Calculated properties

- Nb2VN3 in Immm, No. 71: PBEsol lattice parameter a 3.028 angstrom, b lattice parameter 4.309 angstrom, c lattice constant 9.102 angstrom, D_calc 7.795 g/cm^3, average distance from each atom to its closest neighbor 2.116 angstrom, shortest V–X distance (X in the first shell) 2.075 angstrom
- TaTi5C4Si2 in P-3m1, No. 164: LDA lattice parameter a 3.038 angstrom, c lattice constant 17.54 angstrom, D_calc 6.212 g/cm^3, average distance from each atom to its closest neighbor 2.186 angstrom, shortest Ta–X distance (X in the first shell) 2.195 angstrom, d_max from Ta to its first coordination shell 2.195 angstrom
- MgZnO2 in Cm: r2SCAN lattice parameter a 11.71 angstrom, b lattice parameter 3.264 angstrom, c lattice constant 5.616 angstrom, D_calc 4.275 g/cm^3, average distance from each atom to its closest neighbor 1.965 angstrom, β (conventional cell) 118.3 °
- 2H-tungsten(IV) selenide, under biaxial strain of -2.4% in the (0001) plane: PBE+D3(BJ) lattice parameter a 3.200 angstrom, c lattice constant 12.91 angstrom, D_calc 9.913 g/cm^3, average distance from each atom to its closest neighbor 2.521 angstrom, shortest W–X distance (X in the first shell) 2.521 angstrom, d_max from W to its first coordination shell 2.521 angstrom; vs experiment: unstrained WSe2 (2H, P63/mmc): density = 9.4 g/cm³; unstrained WSe2 (hexagonal, P63/mmc): a = 3.29, c = 12.95 Å
- Ta2NbN3 in P-6, No. 174, under biaxial strain of +0.5% in the (0001) plane: PBEsol lattice parameter a 5.213 angstrom, c lattice constant 2.890 angstrom, D_calc 12.13 g/cm^3, average distance from each atom to its closest neighbor 2.080 angstrom, shortest Ta–X distance (X in the first shell) 2.040 angstrom, d_max from Ta to its first coordination shell 2.154 angstrom
- cementite-type Pd3P, +1.6% [010] uniaxial strain: r2SCAN lattice parameter a 5.935 angstrom, b lattice parameter 7.603 angstrom, c lattice constant 5.239 angstrom, D_calc 9.841 g/cm^3, average distance from each atom to its closest neighbor 2.316 angstrom, shortest Pd–X distance (X in the first shell) 2.304 angstrom; vs experiment: Pd3P (Pnma): a = 5.971, b = 7.445, c = 5.166 Å (diffraction, on the paper's own axes); unstrained Pd3P (Pnma): density = 10.275 g/cm³ (x-ray)
- SrPbTi2O6 in I-42m, +0.75% biaxial strain in the (110) plane: PBE lattice parameter a 5.591 angstrom, c lattice constant 7.987 angstrom, D_calc 6.473 g/cm^3, average distance from each atom to its closest neighbor 2.125 angstrom, shortest Ti–X distance (X in the first shell) 1.970 angstrom, d_max from Ti to its first coordination shell 1.999 angstrom
- Co2NiSi6 in P-3m1: PBE lattice parameter a 3.800 angstrom, c lattice constant 9.370 angstrom, D_calc 4.891 g/cm^3, average distance from each atom to its closest neighbor 2.310 angstrom, shortest Si–X distance (X in the first shell) 2.291 angstrom, d_max from Si to its first coordination shell 2.693 angstrom
- Al5P3As2 in I-4m2, No. 119: r2SCAN lattice parameter a 3.932 angstrom, c lattice constant 27.76 angstrom, D_calc 2.923 g/cm^3, average distance from each atom to its closest neighbor 2.401 angstrom, shortest Al–X distance (X in the first shell) 2.384 angstrom, d_max from Al to its first coordination shell 2.440 angstrom
- CdSnO2 in P4mm, at 1 GPa: r²SCAN+rVV10 lattice parameter a 3.871 angstrom, c lattice constant 4.325 angstrom, D_calc 6.740 g/cm^3, average distance from each atom to its closest neighbor 2.180 angstrom
- Ca2Pb3Sn3 in P-4m2: PBEsol lattice parameter a 4.793 angstrom, c lattice constant 9.524 angstrom, D_calc 8.029 g/cm^3, average distance from each atom to its closest neighbor 3.365 angstrom, shortest Sn–X distance (X in the first shell) 3.355 angstrom, d_max from Sn to its first coordination shell 3.401 angstrom
- NbCo in Pm-3m, No. 221: PBEsol lattice parameter a 3.035 angstrom, D_calc 9.022 g/cm^3, average distance from each atom to its closest neighbor 2.628 angstrom, shortest Nb–X distance (X in the first shell) 2.628 angstrom, d_max from Nb to its first coordination shell 2.628 angstrom